DFT results

## BaSrPbF6 (space group #44), -2% uniaxial strain along [100]
r²SCAN results
E(ε) − E(0): 1.856 meV per atom
stress along the uniaxial loading direction (positive for tension): -1.451 GPa

## Ba2CoCuN (space group #123)
PET-OMat-S (machine-learned potential) results
frequency of the lowest Γ-point optical mode (negative values denote imaginary frequencies): 44.20 cm^-1

## C10H4Br2N4S4 (space group #14)
TASK results
hole effective mass (harmonic mean over directions): 1.325 mₑ

## YbMn2Ge2 (space group #139)
GGA-PBEsol results
remark: not the ground state; 4f moments left out
spin polarization ratio near the Fermi energy: -22.48 %
highest spin magnetic moment among all atomic sites: 2.098 μB
observed: ordered moment 3.03 μB (for Mn, at 10 K, by neutron diffraction, on a powder)

## LuInCu2Te4 (space group #10)
r²SCAN results
density: 6.967 g/cm3
mean nearest-neighbour distance: 2.678 Å
a: 7.069 Å
cell length b: 4.278 Å
unit-cell parameter c: 7.335 Å
cell angle beta (conventional cell): 94.93 degrees

## ZrS2I2 (space group P-1), +0.5% biaxial strain in the (001) plane
rev-vdW-DF2 results
E(ε) − E(0): 0.247 meV per atom
average in-plane stress (tensile positive): 0.308 GPa

## C7H8N4Te (space group #4)
HSE06+D3(BJ) results
theoretical lowest direct bandgap: 2.379 eV

## MnScSb2 (space group #164)
r²SCAN results
B0: 63 GPa

## SrMnZnAs (space group #129)
HISS results
magnetization M: 1.18 μ_B/atom

## Mg6Te5Se (space group #12)
HSE results
d_min(Mg–first shell): 2.802 Å
longest Mg–neighbour distance in the first coordination sphere: 3.042 Å

## HfTa4 (space group #69)
SevenNet-0 (machine-learned potential) results
remark: without LO-TO splitting
maximum zone-center phonon frequency (no LO-TO splitting): 125 cm^-1

## ZrVCu2Si4 (space group #99)
HSE results
theoretical bandgap energy: 0.00 eV